First-principles data

MoSSe (space group P3m1) was studied in GFN1-xTB (tight binding) (remark: doubtful: it relaxed to a cell whose proportions differ from the given one's by over 8%), where its calculated E_gap equals 0.54 eV. Experimentally, MoSSe (P3m1) has an optical gap of 1.78 eV (film, 1 layer, 0 K, photoluminescence of the neutral exciton). Ni₄B₆O₁₅ (space group No. 146) was studied in PBE+U, where its cell volume per atom equals 11.1 Å^3/atom. Within GGA-PBEsol, Hf₄Co₇Ge₆ (hafnium cobalt germanide) (space group No. 229) (biaxial ε_∥ = +1.2%, (110) plane) is found to have an energy relative to the unstrained structure of 4.741 meV atom⁻¹ and a ⟨σ_∥⟩ (tension positive) of 4.522 GPa. Within PET-MAD-S 1.6 (machine-learned potential), Rb₃Cl₂Br (space group No. 187) is found to have a cell volume per atom of 37.7 Å^3/atom.